| crystal | space group | system | functional | remark | result | experiment |
|---|---|---|---|---|---|---|
| orthorhombic ordered Ga0.5Al0.5As0.25Sb0.75 | #42 | Amm2 atomic arrangement | DFT-PBEsol | - | average volume per atom 27.3 A^3/atom | - |
| BaSrGa4 | P2/m | - | DFT-PBEsol | doubtful: it relaxed to a cell whose proportions differ from the given one's by over 8% | average volume per atom 26.8 A^3/atom | - |
| monoclinic intermetallic W2Ru2Cu3Ni | #8 | - | r²SCAN-L | - | density of states N(E) averaged over approximately E_F ± 0.4 eV 0.741 states/eV per atom | - |
| orthorhombic intermetallic Fe6Pd5Ni | #71 | - | MACE-MPA-0 (machine-learned potential) | - | Voigt–Reuss–Hill shear modulus 70.91 GPa; aggregate Young's modulus Y (VRH) 186.1 GPa; Poisson's ratio (Voigt–Reuss–Hill average) 0.312; speed of sound (longitudinal, polycrystalline) 5.258 km/s; transverse sound velocity v_t of the polycrystalline aggregate 2.747 km/s; Θ_D (elastic) 383.0 K | - |
| hexagonal intermetallic YZnAl | #194 | constrained to the YZnSn lattice | TM | - | density of states N(E) averaged over approximately E_F ± 0.4 eV 0.657 states/eV per atom | - |
| orthorhombic Hg2SiTe4 | #39 | - | PET-MAD-S 1.6 (machine-learned potential) | - | formation enthalpy -0.11 eV per atom | - |
| cubic intermetallic TaMo2 | #227 | - | rMS-RPBEl | - | formation enthalpy 0.07 eV per atom | - |
| monoclinic CuHgAlSe3 (copper mercury aluminum selenide) | #8 | - | SG4 | - | bulk modulus B_0 64 GPa | - |
| alpha-tungsten(VI) oxide | #129 | +2.25% [100]/[001] shear strain | vdW-DF3-opt2 | - | total energy per atom referenced to zero strain 1.286 meV per atom; τ 1.303 GPa | - |
| orthorhombic intermetallic Ta5VRhNi | #25 | - | DFT-PBEsol | - | density of states N(E) averaged over approximately E_F ± 0.2 eV 0.770 states/eV per atom | - |
| monoclinic TeBr3 | #8 | - | r²SCAN+D3(BJ) | doubtful | conduction-band effective mass 1.85 m0 | - |
| Na3P | Pm-3m | - | revTPSS | - | formation enthalpy -0.24 eV per atom | Na3P (Na3As type, P63/mmc): formation enthalpy = -32 kcal/mol |
| tetragonal ordered Mg0.5Hg0.5GeP2 | #82 | +1.2% uniaxial strain parallel to [001] | DFT-r2SCAN | - | orientationally averaged effective hole mass (harmonic average) 0.296 m0; median photon energy hν for optical transitions 3.946 eV; total energy per atom referenced to zero strain 0.559 meV per atom; uniaxial stress σ (positive in tension) 0.728 GPa | - |
| orthorhombic intermetallic BaCaPb | #62 | - | DFT (LDA) | - | calculated electronic band gap 0.30 eV | - |
| hexagonal titania | #194 | - | DFT-r2SCAN | - | average volume per atom 24.3 A^3/atom | TiO2 (P42/mnm): volume = 10.38 Å³/atom (diffraction) |
| orthorhombic C2N2Se3 | #62 | external pressure of 2 GPa | r²SCAN+D4 | doubtful | orientationally averaged effective hole mass (harmonic average) 1.181 m0 | - |
| EuZnBi | P63/mmc | - | DFT-PBEsol | - | calculated electronic band gap 0.00 eV | - |
| orthorhombic intermetallic Mo5Ir | #38 | - | PET-OMat-S (machine-learned potential) | - | formation enthalpy 0.16 eV per atom | - |
| cubic spinel zinc gallate | - | -0.8% uniaxial strain parallel to [001] | DFT-r2SCAN | - | average volume per atom 10.4 A^3/atom | - |
| Cd5Mg2STe6 | Cm | - | PET-OMat-S+D3(BJ) (machine-learned potential) | - | formation enthalpy -0.53 eV per atom | - |
| orthorhombic cadmium aluminate | #74 | - | DFT-PBEsol | - | average volume per atom 10.6 A^3/atom | - |
| cubic intermetallic NbRu2In | #225 | - | DFT-r2SCAN | - | average volume per atom 16.0 A^3/atom | - |
| CdHgZn2S4 | C2 | - | N12 | - | average volume per atom 22.0 A^3/atom | - |
| monoclinic ordered Hg0.4Cd0.6Se0.6Te0.4 | #8 | - | Stillinger-Weber (force field) | without LO-TO splitting | highest Γ-point phonon frequency 241 cm^-1 | - |
| monoclinic intermetallic Cr4Mo3 | #12 | (001) biaxial strain, ε = +0.75% | DFT-PBEsol | - | reflectance at 589 nm 63.41 %; index of refraction at 589 nm 3.754; optical constant k at λ = 589 nm 4.294; index of refraction at 193 nm 0.829; optical constant k at λ = 193 nm 2.647 | - |
| tetragonal FePdSb (iron palladium antimonide) | #129 | - | DFT-HSE06 | - | net magnetic moment μ 1.08 μB/atom | - |
| tetragonal ordered LaPd2Ga0.5Al1.5 | #115 | - | mBEEF | doubtful | density of states N(E) averaged over approximately E_F ± 0.2 eV 0.705 states/eV per atom | - |
| trigonal Ca3Al3Ge2NbO14 | #150 | - | MACE-MPA-0 (machine-learned potential) | - | formation enthalpy -2.84 eV per atom | - |
| monoclinic Cd2TaN3 (cadmium tantalum nitride) | #12 | +1.6% uniaxial strain parallel to [100] | DFT-PBEsol | - | total energy per atom referenced to zero strain 1.891 meV per atom; uniaxial stress σ (positive in tension) 3.001 GPa | - |
| Sc3Ru2Ga | P4/mmm | -2% biaxial strain in the (001) plane | DFT-HSE06 | - | density of states N(E) averaged over approximately E_F ± 0.2 eV 0.379 states/eV per atom; total energy per atom referenced to zero strain 10.79 meV per atom; mean in-plane stress σ_∥ (positive = tensile) -5.325 GPa | - |
| orthorhombic Ba2ZnAsBi | #36 | - | DFT-PBEsol | - | average volume per atom 33.3 A^3/atom | - |
| orthorhombic In3Al3PSb5 | #25 | - | DFT-r2SCAN | doubtful | optical constant k at λ = 589 nm 4.590; index of refraction at 193 nm 0.635 | - |